crystal, space group, system, experimental value, method, remark, result
B19 NbPt, -, +1.6% strain applied along the [001] axis, -, SG4, -, "density of states within about 0.2 eV of the Fermi level 0.850 states/eV per atom; mean Fermi velocity 4.012 10⁵ m/s; energy relative to the unstrained cell 4.108 meV/atom; uniaxial stress, positive in tension 5.359 GPa"
orthorhombic beryllium silicon nitride, -, pressurized to 10 GPa, -, r2SCAN, without LO-TO splitting, highest zone-center phonon 987 cm-1
TiAgCu4, F-43m, +4.5% shear strain between [001] and [110], -, TM, -, density of states within about 0.2 eV of the Fermi level 0.676 states/eV per atom
Ge₄AsP₃, "I4mm, tetragonal", pressurized to 9 GPa, -, HSE06, -, density of states within about 0.2 eV of the Fermi level 0.199 states/eV per atom
LaIr2Zn2B, P4/mmm, -, -, r2SCAN, -, "resistivity times mean free path, ρλ (along c) 30.12 10⁻¹⁶ Ω m²"
silver aluminum sulfide, "P3m1, trigonal", "(11-20) plane strained biaxially by +1.5%, remaining dimensions unchanged", "unstrained AgAlS2 (I-42d): band gap = 3.13 eV (single crystal, room-temperature gap)", DD-RSH-CAM, -, calculated band gap 2.95 eV
FeGa, "Cmcm, orthorhombic", -, -, r2SCAN, not the ground state, density 7.885 g/cm³; mean distance to the nearest neighbour 2.434 Å; lattice constant a 2.642 Å; lattice constant b 9.424 Å; lattice constant c 4.249 Å; mean distance from the Ga site to its 2 nearest neighbours 2.503 Å
Cd₂PbS₃, "P6₃mc, hexagonal", -, -, r2SCAN+rVV10, -, electron effective mass 0.60 m_e
InGa₃N₄, "R3m, rhombohedral", under +2.25% shear between [1-100] and [11-20], "InGa3N4 (alloy, P63mc): band gap = 2.55 eV (film, 105 nm, 295 K, optical transmission)", evGW@r2SCAN, -, calculated smallest direct gap 1.766 eV
Sr4Ti3O10, I4/mmm, -0.8% biaxial strain in the (110) plane, "Sr4Ti3O10 (I4/mmm): band gap = 3.39 eV (film, 49.3 nm, in the basal plane, ellipsometry and reflectivity)", HSE06, -, calculated band gap 3.33 eV
SnPbYI₇, "Cm, monoclinic", -, -, TPSS, doubtful: it includes the strain energy of another functional's geometry, formation energy -1.02 eV/atom
Pb₃SnS₂Se₂, "Cmmm, orthorhombic", pressurized to 6 GPa, -, r2SCAN+SOC, -, volume 24.9 Å³/atom